Simulation summary

Compound, Symmetry, System, Method, Remark, Result, lab value
Na2TaNbO6, "R3, No. 146", -, PBE, -, electron effective mass 0.72 electron masses, -
CrSi, F-43m, -, SCAN, doubtful: it includes the strain energy of another functional's geometry, formation energy 0.98 eV per atom, "CrSi (P213): formation enthalpy -53.3 kJ/mol (298 K, Knudsen effusion mass spectrometry)"
CrNbN2, "P4/mmm, No. 123", -, MACE-MPA-0 (machine-learned potential), -, shear modulus (Hill average) 56.04 GPa; Young's modulus (Hill average) 155.3 GPa; elastic constant C11 306.5 GPa; elastic constant C12 263.3 GPa; elastic constant C13 113.5 GPa; elastic constant C33 452.8 GPa, -
Zn4Se3O, Cm, -, vdW-DF2, -, formation energy -0.87 eV per atom, -
RuRhCo6, "Pmm2, No. 25", +3.6% shear strain between [010] and [001], PBEsol, -, mean distance to the nearest neighbour 2.415 Å; shortest distance from Ru to its first shell of neighbours 2.501 Å; longest distance from Ru to its first shell of neighbours 2.581 Å, -
Na3LiZn2S4, "Imm2, No. 44", at 20 GPa, PBEsol, -, longest distance from Na to its first shell of neighbours 3.329 Å; change in volume -25.49 %, -
In2GaAlSe6, "R3, No. 146", -, PBE, -, density 5.495 g/cm³; mean distance to the nearest neighbour 2.620 Å; lattice constant a 6.784 Å; lattice constant c 18.20 Å, -
RbFeGeO4, "Pnma, No. 62", -, PBE+U, -, volume 18.6 Å³ per atom, -
MoSeTe, "P6_3mc, No. 186", +1% biaxial strain in the (0001) plane, GW (G0W0 from PBE), -, computed band gap 0.87 eV, -
ordered HgS0.5Te0.5, "R3m, No. 160", +1.5% uniaxial strain along [11-20], LDA, -, mean transverse strain -0.563 %, -
Mg6CdZnS8, "Cmmm, No. 65", -, LDA, -, hole mass (harmonic mean over directions) 0.453 m_e, -
rhombohedral KNbO3, R3m, +1% biaxial strain in the (0001) plane, PBE, -, volume 13.6 Å³ per atom, unstrained KNbO3 (P4mm): volume 12.98 Å³/atom (diffraction)
Na2PtH4, "I4/mmm, No. 139", +1.5% biaxial strain in the (100) plane, PBEsol, doubtful, hole mass (harmonic mean over directions) 2.154 m_e, -
Zn2HfSnO6, "R3, No. 146", -, MACE-MPA-0 (machine-learned potential), -, bulk modulus 131 GPa, -
CuPt-ordered In0.5Ga0.5P, "R3m, No. 160", -2.4% biaxial strain in the (10-10) plane, PBE, -, lowest optical phonon at the zone centre (negative if imaginary) 57.91 cm⁻¹, -
gray tin (Sn), -, +1.5% uniaxial strain along [111], PET-MAD-S 1.6 (machine-learned potential), -, volume 35.9 Å³ per atom, unstrained Sn (Fd-3m): volume 34.19 Å³/atom (diffraction)
BaPbZr2O6, "Pmm2, No. 25", -, r2SCAN, doubtful, hole mass (harmonic mean over directions) 1.771 m_e, -
ZnCdSSe, R3m, -, PBEsol, without LO-TO splitting, highest zone-center phonon 299 cm⁻¹, -
AuSbS2, "C2/m, No. 12", at 0.5 GPa, PBE+D3, -, density of states at the Fermi level 0.226 states/eV per atom; mean Fermi velocity 8.431 10⁵ m/s, -
MgZnHf2O6, R3, -, SevenNet-0 (machine-learned potential), -, elastic constant C44 47.47 GPa; Poisson's ratio (Hill average) 0.337; longitudinal speed of sound in a polycrystal 5.433 km/s; transverse speed of sound in a polycrystal 2.694 km/s; elastic Debye temperature 395.6 K, -
PbSi2N4, "I-42d, No. 122", -, PBEsol, doubtful: it includes the strain energy of another functional's geometry, formation energy -0.35 eV per atom, -
Zn2Ga2C3, "R3m, No. 160", on the lattice of Zn2Sn2C3, optB88-vdW, -, computed band gap 0.00 eV, -
InAuSb2, "R3m, No. 160", -, RPBE+D3, -, volume 32.0 Å³ per atom, -
CrTe2, -, "nanosheet, +2% uniaxial strain in its plane, at right angles to a shortest lattice vector", PBE, -, work function 5.10 eV, -
LaCuHf2O6, "P4/mmm, No. 123", -, CHGNet 0.3.0 (machine-learned potential), -, lowest optical phonon at the zone centre (negative if imaginary) -130.7 cm⁻¹, -
Rb3CsCl3I, "Pm-3m, No. 221", -, LDA, -, electron effective mass 0.37 electron masses, -
GaBP2, R3m, -0.5% uniaxial strain along [0001], PBEsol, without LO-TO splitting, highest zone-center phonon 728 cm⁻¹, -
Sn5O6, "P2_1/c, No. 14", +3.6% uniaxial strain along [001], vdW-DF-cx, -, electron effective mass 0.64 electron masses, -
K2SnWF12, Cmmm, -, PET-MAD-S 1.6 (machine-learned potential), -, volume 17.3 Å³ per atom, -
GeSiO4, Cmmm, +1% biaxial strain in the (001) plane, PBE+D3(BJ), -, "energy relative to the unstrained cell 2.056 meV/atom; mean in-plane stress, positive in tension 4.136 GPa", -
orthorhombic La2TiO5, -, "-3% uniaxial strain along [100], other dimensions held", PBE, -, "hole mass (harmonic mean over directions) 2.318 m_e; energy relative to the unstrained cell 7.957 meV/atom; uniaxial stress, positive in tension -5.130 GPa", -
GaIn3O6, R3, -, MS2, doubtful: it includes the strain energy of another functional's geometry, formation energy -1.68 eV per atom, -